Computed values

Within LDA (VWN), trigonal ordered Sn0.5Ge0.5 [#164] (-0.8% biaxial strain in the (0001) plane) is found to have a density of states within about 0.2 eV of the Fermi level of 0.243 states/eV per atom and a mean Fermi velocity of 4.601 10⁵ m/s.
monoclinic MnGa2S2O2 [#5] was studied in r2SCAN meta-GGA (remark: not the ground state), where its volume equals 17.0 Å³/atom.
tetragonal TaCu2 [#139] was studied in SevenNet-0 (machine-learned potential) (remark: doubtful: it relaxed to a cell whose proportions differ from the given one's by over 8%), where its shear modulus (Hill average) equals 42.78 GPa, its Young's modulus (Hill average) equals 115.5 GPa, its elastic constant C11 equals 181.8 GPa, its elastic constant C12 equals 138.8 GPa, its elastic constant C13 equals 94.35 GPa and its elastic constant C33 equals 152.9 GPa.
Within DFT (PBEsol), rhombohedral Ga5N2P2As [#160] (remark: without LO-TO splitting) is found to have a top optical phonon of 612 cm-1.
In the lab, unstrained MgGa2Se4 (defect chalcopyrite-like, tetragonal, I-4) shows a band gap of 2.96 eV (powder, 300 K, UV-Vis-NIR diffuse reflectance). tetragonal magnesium gallium selenide (MgGa2Se4) [#121] (on the lattice of MgAl2Se4) was studied in HSE06 hybrid DFT, where its calculated band gap equals 2.21 eV.
trigonal Rh3NiGa2 [#164] (+2.25% shear strain between [0001] and [11-20]) was studied in PET-OMat-S (machine-learned potential), where its lowest optical phonon at the zone centre (negative if imaginary) equals 110.8 cm⁻¹.
LiLu2RuO6 [P21/c] (-2.4% uniaxial strain along [010]) was studied in PET-OMat-S (machine-learned potential), where its energy relative to the unstrained cell equals 3.513 meV/atom and its uniaxial stress, positive in tension equals -4.136 GPa.
tetragonal Sr2Mn2OTe2F2 [#139] (-1% uniaxial strain along [110]) was studied in r2SCAN meta-GGA, where its volume equals 20.1 Å³/atom.
Within DFT (PBEsol), trigonal Hf2Ru3Sn [#164] is found to have a shear modulus (Hill average) of 115.0 GPa, a Young's modulus (Hill average) of 293.3 GPa, an elastic constant C11 of 370.8 GPa, an elastic constant C12 of 141.7 GPa and an elastic constant C13 of 143.4 GPa.
Within DFT (PBEsol), chalcopyrite ZnGeP2 [I-42d] (-1.5% biaxial strain in the (001) plane, other dimensions held) is found to have a lowest optical phonon at the zone centre (negative if imaginary) of 89.77 cm⁻¹.
Within r2SCAN meta-GGA, NbNi2 [Cmcm] (+1.6% biaxial strain in the (001) plane, other dimensions held) (remark: without LO-TO splitting) is found to have a top optical phonon of 229 cm-1.
Within r²SCAN+D3(BJ), β-indium monoselenide (+2% uniaxial strain along [1-100]) is found to have a lowest optical phonon at the zone centre (negative if imaginary) of 15.88 cm⁻¹.